| Crystal | Symmetry | Case | Theory | Remark | Result | measured |
|---|---|---|---|---|---|---|
| MgCdSc₃Ag | I4/mmm | -1% (110) biaxial strain | PBEsol | - | volume 20.7 Å3/atom | - |
| niobium(IV) telluride | P6₃/mmc | +2% (0001) biaxial strain | LDA (VWN) | - | DOS near EF (about ±0.4 eV) 0.687 states/eV per atom | - |
| Lu₅Ru₄In | P4/mmm | - | HSEsol+SOC | - | DOS near EF (about ±0.2 eV) 0.425 states/eV per atom | - |
| L21 MnCo₂Sn | - | - | LDA | - | net magnetization 1.25 μB/atom | saturation moment per atom 1.27 μB (saturation magnetisation) |
| Ca₃Cu₂O₅ | Immm | +1% biaxial (010) strain at constant perpendicular cell length | PBEsol | - | DOS near EF (about ±0.2 eV) 0.237 states/eV per atom; E(ε) − E(0) 1.709 meV atom⁻¹; average in-plane normal stress (+ tensile, − compressive) 2.663 GPa | - |
| rubidium germanium trichloride | Pmn2₁ | - | r²SCAN | - | direction-averaged hole mass mh (harmonic mean) 1.672 m0; total energy with respect to the R3̄ structure 37.09 meV atom⁻¹ | - |
| SrOsFeO6 | P-31m | - | mBEEF | not the ground state | DOS near EF (about ±0.4 eV) 0.403 states/eV per atom; spin polarisation near the Fermi level -25.11 %; highest spin moment of any atom 2.253 Bohr magnetons | - |
| MnNi₅Ga₆ | Immm | - | HSE06 | not the ground state | DOS near EF (about ±0.4 eV) 0.312 states/eV per atom; spin polarisation near the Fermi level -20.03 %; highest spin moment of any atom 3.650 Bohr magnetons | - |
| C₁₈H₈N₄O₂ | C2/m | - | optB88-vdW | - | computed minimum direct band gap 1.519 eV | - |
| Pr₂Zr₂O₅S₂ | I4/mmm | - | HSE12 | - | computed E_gap 3.36 eV | - |
| lanthanum zirconium oxide | Fd3̄m | +2% (001) biaxial strain | CHGNet 0.3.0 (machine-learned potential) | - | E(ε) − E(0) 7.979 meV atom⁻¹; average in-plane normal stress (+ tensile, − compressive) 4.343 GPa | - |
| LuNb₂Al₄ | I4/mmm | - | HSEsol | - | DOS near EF (about ±0.2 eV) 0.305 states/eV per atom; GH 90.83 GPa; Young's modulus (Voigt–Reuss–Hill average) 220.7 GPa; elastic stiffness c11 223.9 GPa; elastic stiffness c12 99.15 GPa; elastic stiffness c13 64.33 GPa | - |
| Nb₅Ir₇ | Pmm2 | +1.2% (001) biaxial strain | PET-OMat-S (machine-learned potential) | - | volume 16.2 Å3/atom | - |
| Co₂Al₃ | P3̄m1 | +1% (112̄0) biaxial strain | MACE-MPA-0 (machine-learned potential) | - | volume 13.9 Å3/atom | - |
| Hf₂Pd₂GaBi | P4̄m2 | - | r²SCAN | - | GH 54.73 GPa; Young's modulus (Voigt–Reuss–Hill average) 144.1 GPa; elastic stiffness c11 212.1 GPa; elastic stiffness c12 76.00 GPa; elastic stiffness c13 102.6 GPa | - |
| Cs₄MgCdPb₂ | C2/m | - | r²SCAN | doubtful | direction-averaged hole mass mh (harmonic mean) 0.853 m0 | - |